fresnoite-type (NH4)2V3O8: theory against experiment

Volume. Calculations give 10.19 Å³/atom with r2SCAN+U+rVV10. In the lab it is 10.51 Å³/atom (diffraction).